Simulation summary

orthorhombic SbSI [Pnma, #62] / PBE+D3(BJ) / density: 5.390 g/cm^3 / nearest-neighbor distance averaged over all atoms: 2.711 Å / a: 8.428 Å / unit cell dimension b: 4.056 Å / cell parameter along the c axis: 10.12 Å / mean separation ⟨d⟩ between sulfur and its 3 closest neighbors: 2.626 Å; vs observed: density 5.33 g/cm³ (308 K, X-ray), a = 8.49, b = 4.16, c = 10.1 Å (diffraction, on the paper's own axes)
monoclinic HfSnTi2O8 [C2, #5] / SevenNet-0+D3(BJ) (machine-learned potential) / atomic volume: 10.6 A^3/atom
rhombohedral ordered Ga0.4Al0.6As0.8Sb0.2 [R3m, #160] / GGA-PBEsol (remark: doubtful: the gap is so narrow that the bands may be crossed or inverted) / theoretical direct band gap: 0.144 eV
brownmillerite Sr2In2O5 [Ima2, #46] / HSE06@PBE / theoretical widest band gap in the vicinity of the Fermi level: 2.346 eV / theoretical E_gap (HOMO-LUMO): 2.346 eV
GaVC2 [P63mc], (11-20) surface, 6.6 Å film / WC (remark: doubtful: it includes the strain energy of another functional's geometry) / surface energy: 2.03 J m⁻²
rhombohedral RuRh [R-3m, #166], (11-20) face, slab thickness = 5.3 Å / revPBE / DOS near EF (about ±0.2 eV): 1.518 states/eV per atom
tetragonal Ni2B [I4/mcm, #140], (101) face, slab thickness = 8.0 Å / vdW-DF2 / theoretical band gap: 0.00 eV; vs observed: bulk Ni2B (I4/mcm): band gap 0 eV (metallic, no gap)
trigonal ordered LiSe0.75S0.25 [P3m1, #156] / PET-OMat-S (machine-learned potential) / formation energy from the elements: -0.91 eV per atom